Computed values

Calculations on a CdHgBe2S4(11-20) slab [P3m1] (3.7 Å thick film) with PBE0@PBE yield an electron affinity χ of 2.98 eV.
With PBEsol+D3(BJ), we obtain for an InSe(001) slab [Pnnm] (6.2 Å thick film) an electron affinity χ of 4.69 eV. Experimentally, InSe (layered, R3m) has an electron affinity of 4.45 eV (few layers).
With r²SCAN, we obtain for a SrHBr(100) slab [P4/nmm] (6.3 Å thick film) an electron affinity χ of 1.24 eV.
With SCAN, we obtain for a sulfur-on-chlorine substitution in a sheet of V2Cl3Br3 (with 16.7% sulfur) (remark: doubtful: the cells may differ in a second way, such as a distortion that only some of them made, so their differences needn't come from the stated change) an electron affinity χ of 6.21 eV.